First-principles data

Mg2SSe [R-3m], +1.2% biaxial strain in the (11-20) plane; HSE06@PBE; calculated band gap: 2.8 eV
Th3P4-type zirconium(IV) nitride; WC; hole mass (harmonic mean over directions): 0.717 m_e
monoclinic Al4Ga4N5P3 [No. 6], uniaxially strained by -2.25% along [001], zero transverse strain; PBE; mean distance to the nearest neighbour: 1.991 Å; shortest distance from Ga to its first shell of neighbours: 1.960 Å; longest distance from Ga to its first shell of neighbours: 2.280 Å
BaCaTi2O6 [Fm-3m]; HSE03; calculated band gap: 3.0 eV
BiSbIBr5, 2D form; PBE (remark: doubtful); electron affinity: 4.3 eV
tetragonal GaCsF4 [No. 119]; PBEsol; mean electron mass: 0.59 m_e
tetragonal B2PN [No. 115]; PBE; hole mass (harmonic mean over directions): 0.279 m_e; shear modulus (Hill average): 209.5 GPa; Young's modulus (Hill average): 477.3 GPa; elastic constant C11: 496.2 GPa; elastic constant C12: 36.47 GPa
Cu2ZnSnS4 [I-42m], -0.8% uniaxial strain along [001]; LAK; calculated smallest direct gap: 0.633 eV
BaGeF6 [R-3m], +2.4% biaxial strain in the (0001) plane, other dimensions held; WC (remark: without LO-TO splitting); top optical phonon: 559 cm-1
rhombohedral TiZrHf2O8 [No. 160]; r2SCAN+D3(BJ); hole mass (harmonic mean over directions): 0.745 m_e
hexagonal ordered MnSe0.5Te0.5 [No. 187], +1.6% biaxial strain in (0001), no Poisson relaxation; rev-vdW-DF2; net moment: 0.0 μB/atom
Ag2CO3 [P21/m], +3% biaxial strain in the (100) plane; PBEsol; longest distance from Ag to its first shell of neighbours: 2.429 Å; strain normal to the (100) plane: -2.704 %
Zr2TaNbN4 [Pmm2]; PBEsol; density of states within about 0.2 eV of the Fermi level: 0.320 states/eV per atom
TaNbC2 [P-6m2], at 3 GPa; r2SCAN+rVV10 (remark: doubtful); density of states at the Fermi level: 0.361 states/eV per atom; mean Fermi velocity: 4.650 10⁵ m/s
Ba2Co3As2P2 [Ibam]; PBE; volume: 23 Å³/atom
orthorhombic NbV2TiO8 [No. 47], -1.6% [100] uniaxial strain; PBE; net moment: 0.2 μB/atom
beta-GaCo; AM05 (remark: without LO-TO splitting); top optical phonon: 255 cm-1
platinum diselenide (PtSe2), 2D form, in-plane ε_xx = ε_yy = -0.75%; PET-OMat-S (machine-learned potential) (remark: without LO-TO splitting); top optical phonon: 222 cm-1
CaCd2As2 [P-3m1]; LAK; volume: 25 Å³/atom; vs lab value: volume 23.99 Å³/atom (diffraction)
hexagonal lithium nitride (Li3N) [No. 191]; PBEsol (remark: without LO-TO splitting); top optical phonon: 687 cm-1
PbTiSe3 [Amm2]; PBE; volume: 28 Å³/atom
HfSSe, 2D form; MS2; mean electron mass: 0.39 m_e
rhombohedral CdY2P2Br2 [No. 160], +1.5% biaxial strain in (0001), no Poisson relaxation; r2SCAN; energy relative to the unstrained cell: 4.046 meV/atom; mean in-plane stress, positive in tension: 1.542 GPa
cubic Zr2CaSrO6 [No. 225]; PBEsol; volume: 14 Å³/atom